First-principles data

Calculations on a (100)-oriented surface of orthorhombic RbSr2BiO5 (Immm) (film thickness 8.5 Å) with HISS+SOC yield a theoretical E_gap of 3.55 eV. With HSE06 hybrid DFT, we obtain for tetragonal Nb2TiMoC4 (I-4m2) a theoretical E_gap of 0.00 eV. With HSE12, we obtain for a (110)-oriented surface of tetragonal ordered In0.6Ga0.4Te (I4/mmm) (film thickness 6.1 Å) a theoretical E_gap of 0.00 eV. Calculations on a (100)-oriented surface of orthorhombic Sc3NiZn2 (Cmmm) (film thickness 11.6 Å) with HSE06 hybrid DFT yield a theoretical E_gap of 0.00 eV. With HSE12s, we obtain for orthorhombic Y3AlSe2 (Immm) a theoretical E_gap of 0.00 eV. Calculations on orthorhombic AlBiO4 (Cmmm) with SCAN0 yield a theoretical E_gap of 2.35 eV. With DFT (PBEsol), we obtain for rhombohedral Cs2K2ZnBiSb (R3m) a theoretical E_gap of 0.73 eV. With HSE12s, we obtain for BeZn4S3Te2 (R3m) a theoretical E_gap of 1.43 eV. With vdW-DF3-opt2, we obtain for tetragonal Sc3RhAu2 (P4/mmm) a theoretical E_gap of 0.00 eV. Calculations on monoclinic ordered Ag5Te2Se0.5S0.5 (C2) with WC yield a theoretical E_gap of 0.00 eV. Calculations on orthorhombic ordered CdS0.2Te0.8 (Imm2) with HSE06 hybrid DFT yield a theoretical E_gap of 1.32 eV. With HSE06 hybrid DFT, we obtain for cubic La3YN4 (Pm-3m) a theoretical E_gap of 0.64 eV. With r2SCAN meta-GGA, we obtain for orthorhombic NbWNi2Ge2 (Pmn2_1) a theoretical E_gap of 0.00 eV. Calculations on a (110)-oriented surface of monoclinic La3NOS2 (C2/m) (film thickness 7.8 Å) with vdW-DF yield a theoretical E_gap of 2.14 eV. With DFT-LDA, we obtain for a two-dimensional structure of tetragonal Ta2Se (P4/nmm) (3 layers thick) a theoretical E_gap of 0.00 eV. Measurements on bulk Ta2Se (P4/nmm) find a band gap of 0 eV (a metal, no gap). Calculations on orthorhombic TiPt5Au3 (Imm2) with r2SCAN meta-GGA yield a theoretical E_gap of 0.00 eV.